Computed values

| Crystal | Space group | System | Theory | Bulk modulus B0 [GPa] | lab value |
|---|---|---|---|---|---|
| orthorhombic In3GaAs3P | Amm2, No. 38 | - | GGA-PBEsol | 61 | - |
| WMoO4 | Cm | - | PBE+D3(BJ) | 106 | - |
| trigonal InGaAlP3 | P3m1, No. 156 | - | SevenNet-l3i5 (machine-learned potential) | 64 | - |
| trigonal In2GaAs3 | P3m1, No. 156 | - | GGA-PBEsol | 59 | - |
| baddeleyite-type hafnium dioxide | - | - | GGA-PBEsol | 203 | bulk modulus 195 GPa (X-ray diffraction under pressure) |
| trigonal SnGe2SeTe2 | P-3m1, No. 164 | - | PET-OMat-S (machine-learned potential) | 46 | - |
| cubic NaAg2 | Fd-3m, No. 227 | pressurized to 2.5 GPa | PW91 | 68 | - |
| GdHgAl | P63/mmc | - | MACE-MPA-0 (machine-learned potential) | 63 | - |
| rhombohedral Al2NP | R3m, No. 160 | - | PBE+D3(BJ) | 116 | - |
| cubic Mn6FeCu | Pm-3, No. 200 | - | PET-OMat-S (machine-learned potential) | 119 | - |
| monoclinic IrPt2NiSi4 | Pm, No. 6 | - | MACE-MPA-0 (machine-learned potential) | 190 | - |
| AlN (aluminum nitride) | - | - | CHGNet 0.3.0 (machine-learned potential) | 216 | bulk modulus 210.1 GPa (wurtzite, Brillouin scattering) |